hexagonal Zn4PtHf in P6/mmm, no. 191; MACE-MPA-0 (machine-learned potential); V/N 15.5 A^3/atom
rhombohedral tin telluride in R-3m, no. 166; optPBE-vdW; V/N 36.0 A^3/atom [observed: SnTe (Fm-3m): volume 31.11 Å³/atom (diffraction)]